Simulation summary

| Crystal | Space group | Case | experimental value | Functional | Remark | Result |
|---|---|---|---|---|---|---|
| CrPd3Co2O6 | C2/m | (010) facet, film thickness 12.8 Å | - | r2SCAN | - | density of states within about 0.2 eV of the Fermi level 0.248 states/eV per atom; spin polarisation near the Fermi level 47.20 %; largest spin moment on one atom 2.764 μB |
| Cd2HgS3 | P3m1 | neutral Hg-on-Cd antisite defect (site 2 of 2), 24-atom supercell under -1% (0001) biaxial strain ({111} of the parent cubic lattice) | - | HSE06 | - | calculated widest gap near the Fermi level 1.214 eV; calculated gap between filled and empty levels 1.214 eV |
| Mg2ZnCd5O8 | Cm | - | - | r2SCAN+rVV10 | - | hole mass (harmonic mean over directions) 0.650 m_e |
| GaSe | P-6m2 | sheet, 1 layer | bulk GaSe (ε, P-6m2): smallest direct gap = 2.03 eV (single crystal, optical absorption) | PBE+D3 | - | calculated smallest direct gap 2.109 eV |
| Mg | Fm-3m | (311) surface, 8.1 Å film | - | PBEsol+D3(BJ) | - | density of states within about 0.2 eV of the Fermi level 0.485 states/eV per atom |
| TiNbCN | R3m | (11-20) facet, film thickness 4.6 Å | - | PBE | - | density of states within about 0.2 eV of the Fermi level 0.461 states/eV per atom |
| BeSiP2 | - | (11-20) film, about 11 Å thick (on the ordered crystal's own axes), with Sb for the outermost P | - | PBEsol | - | mean distance to the nearest neighbour 2.172 Å; height between the outermost atoms 10.53 Å; distance from a replaced site to the nearest atom of the rest of the film 2.390 Å |
| Ga2Al2As3Sb | C2 | - | - | HSE06@PBE | - | calculated widest gap near the Fermi level 1.484 eV; calculated gap between filled and empty levels 1.484 eV |
| TaNO | C2/m | (100) surface, 12.4 Å film | - | PBEsol | - | ionization energy 6.92 eV |
| rock-salt aluminum nitride | - | (001) facet, film thickness 10.1 Å | AlN (F-43m): smallest direct gap = 5.93 eV (film, spectroscopic ellipsometry) | r2SCAN | - | calculated smallest direct gap 3.869 eV |
| Sr2LaTaAs4 | C2/m | - | - | vdW-DF2 | - | calculated band gap 0.00 eV |
| LaIrP | I41md | (110) facet, film thickness 4.4 Å | bulk LaIrP (I41md): band gap = 0 eV (a metal, no gap) | r2SCAN+D3(BJ)-ATM | - | calculated band gap 0.00 eV |
| ScHO2 | Cmc21 | free-standing 2D crystal, layer count 1 | - | optB88-vdW | - | ionization energy 5.45 eV |
| HfSnS3Se | P3m1 | Br substituting for S (site 2 of 3), 1 in 12 | - | r2SCAN0 | - | calculated gap between filled and empty levels 0.000 eV |
| sulvanite copper niobium selenide | - | Re dopant on a Nb site, site fraction 1/4 | - | PBEsol+U | - | net spin moment of the cell 1.998 μB; largest spin moment on one atom 1.135 μB |
| cesium cadmium bromide (CsCdBr3) | P63/mmc | (10-10) facet, film thickness 6.6 Å | - | PBEsol | - | ionization energy 5.73 eV |
| NbMoSe4 | P-3m1 | - | - | optB88-vdW | doubtful | density of states within about 0.4 eV of the Fermi level 0.389 states/eV per atom |
| Hf3Nb2C5 | C2/m | neutral C-site vacancy (site 2 of 3), pure-element reservoirs, 30-atom supercell | - | PET-MAD-S 1.6 (machine-learned potential) | - | defect formation energy 1.46 eV |
| Ga5AlAs6 | C222 | - | - | PBE | - | lattice constant a 5.763 Å; lattice constant b 17.29 Å; lattice constant c 5.763 Å |
| CSi7 | R3 | P dopant on a Si site (site 3 of 3), site fraction 1/28 | - | PBEsol | - | lattice constant a 8.757 Å; lattice constant c 5.625 Å; mean distance from the doped site to its nearest neighbour 1.937 Å; change in volume per atom -0.295 % |
| TaSiC2 | P63mc | neutral Li interstitial, periodic cell with 32 atoms | - | PBEsol | - | density of states within about 0.4 eV of the Fermi level 0.354 states/eV per atom |
| tetragonal barium peroxide | - | (001) facet, film thickness 16.9 Å | - | LAK | - | electron affinity 1.80 eV |
| BaSr3Zr2O8 | Amm2 | - | - | r2SCAN | doubtful | hole mass (harmonic mean over directions) 1.700 m_e |
| CaMn2Se4 | Fd-3m | - | - | vdW-DF | not the ground state | density of states within about 0.4 eV of the Fermi level 0.505 states/eV per atom; spin polarisation near the Fermi level 85.87 %; largest spin moment on one atom 3.823 μB |
| niobium pentoxide (Nb2O5) | Pbam | - | Nb2O5 (phase not stated): density = 4.55 g/cm³ | PBE | - | density 3.533 g/cm³; mean distance to the nearest neighbour 1.855 Å; lattice constant a 5.740 Å; lattice constant b 12.13 Å; lattice constant c 3.588 Å; mean distance from Nb to its 5 nearest neighbours 1.940 Å |
| Ga3ScAl2N6 | P31m | - | - | PBE | doubtful: it includes the strain energy of another functional's geometry | energy of formation -1.09 eV/atom |
| Al3In3WO12 | R3 | - | - | PBE | - | energy of formation -2.15 eV/atom |
| BN | Fmm2 | - | - | rev-vdW-DF2 | - | mean electron mass 0.47 m_e |
| cubic strontium disilicide | - | (001) facet, film thickness 8.2 Å | - | r2SCAN | - | mean distance to the nearest neighbour 2.596 Å; distance between the film's outermost nuclei 6.893 Å; shortest distance between two atoms 2.309 Å |
| zirconium silicon sulfide (ZrSiS) | P4/nmm | neutral S interstitial, -2.4% biaxial strain in the (001) plane, 24-atom supercell | - | PBE | - | calculated gap between filled and empty levels 0.000 eV |
| cadmium sulfide (CdS) | P63mc | - | CdS (α, wurtzite, P63mc): formation enthalpy = -34.5 kcal/mol (298 K) | PET-MAD-S 1.6 (machine-learned potential) | - | energy of formation -0.83 eV/atom |
| Zn2SeTe | P3m1 | (11-20) facet, film thickness 8.4 Å | bulk ZnSe0.5Te0.5 (alloy, F-43m): band gap = 2.3 eV | PBE+D3 | - | calculated smallest direct gap 1.852 eV |